Compound & Symmetry & Case & Theory & Remark & Result & experimental value \\
\hline
Ir9Ca5B2Sb2 & P-6m2, hexagonal & - & DFT-PBE & - & computed band gap 0.00 eV & - \\
CdNa6Cl8 & Fm-3m, cubic & - & DFT-r2SCAN & - & net moment 0.00 μB/atom & - \\
GaCo4Fe2Si & P4/mmm, tetragonal & - & DFT-r2SCAN & - & density 8.28 g/cm³; energy above competing phases -6 meV/atom; cohesive energy 4.82 eV/atom; states at Fermi level 0.17 per eV per atom & - \\
OsC2O2Cl2 & C2/c, monoclinic & - & r2SCAN+rVV10 & - & binding energy of chains 142 meV/Å & - \\
Zr2Si & I4/mcm, tetragonal & - & DFT-r2SCAN & - & resistivity at 300 K of a square wire 8 nm wide in r2SCAN 20.0 μΩ cm & - \\
TiEuBO5 & C2/c, monoclinic & - & DFT-r2SCAN & the magnetic order is undecided & net moment 0.75 μB/atom & - \\
BeH2 & I-4m2 & - & DFT-r2SCAN & - & energy of formation -0.08 eV/atom & BeH2 (phase not stated): formation enthalpy = -19.3 kJ/mol \\
ZnCu2Mg2Si & Ama2, orthorhombic & - & DFT-r2SCAN & - & volume 14.5 Å³/atom & - \\
GaOs6B3 & P-6m2, hexagonal & - & DFT-r2SCAN & - & volume 11.9 Å³/atom & - \\
RuWBr6 & P-31m & - & r2SCAN+U+rVV10 & - & volume 27.7 Å³/atom & - \\
CrCuCl4 & P4/mmm, tetragonal & - & r2SCAN with spin-orbit coupling in second variation & - & orbital moment of the most magnetic atom in r2SCAN -0.028 μB & - \\
CsAsF6(11-20) surface & P3m1, trigonal & atoms: as cut & DD-RSH-CAM, with the vacuum from r2SCAN & - & ionisation energy by DD-RSH-CAM 15.10 eV; electron affinity by DD-RSH-CAM 0.78 eV & - \\
LiFeO2 & Pna21 & - & r2SCAN+U & - & density 3.56 g/cm³; energy above competing phases 12 meV/atom & LiFeO2 (cubic, Fm-3m): density = 4.368 g/cm³ (single crystal) \\
PH4Cl3 & P-1, triclinic & - & r2SCAN+D4 & - & computed band gap 3.86 eV & - \\
V2TaB2 & Pmc2_1, orthorhombic & - & DFT-r2SCAN & - & bulk modulus 270 GPa & - \\
CaSc2ZrO6 & R3 & - & DFT-HSE06 & - & computed least direct gap 6.30 eV & - \\
ordered TlI0.5Br0.5 & Fm-3m, cubic & - & r2SCAN+rVV10 & - & computed least direct gap 2.10 eV & - \\
Sn4TlRb2 & I4mm, tetragonal & - & DFT-PBE & - & net moment 0.00 μB/atom & - \\
ordered NaCuSe0.75S0.25 & P-6m2, hexagonal & - & DFT-r2SCAN & - & volume 19.4 Å³/atom & - \\
As2Se3 & C2 & - & DFT-HSE06 & - & computed band gap 1.08 eV & As2Se3 (amorphous): optical gap = 1.8 eV (bulk glass) \\
KAs2 & C2/m, monoclinic & - & AFQMC on cohesion (against r2SCAN+rVV10) & - & correction by AFQMC to the cohesive energy -0.10 eV per atom & - \\
wolframite-type NiMoO4 & P2/c & - & PBEsol+DMFT at 600 K, paramagnetic & - & largest instantaneous local moment along one axis by DMFT 1.88 μB; paramagnet's largest lasting local moment along one axis by DMFT 1.8 μB; gap of the paramagnet by DMFT 2.4 eV & band gap = 1.7 eV (polycrystal, 295 K, optical reflectance edge) \\
Na2S & P-62m, hexagonal & - & r2SCAN+rVV10 & - & net moment 0.00 μB/atom & - \\
Cs2O & Pnma, orthorhombic & - & DFT-HSE06 & - & computed band gap 2.58 eV & Cs2O (R-3m): band gap = 2.0 eV (approximate) \\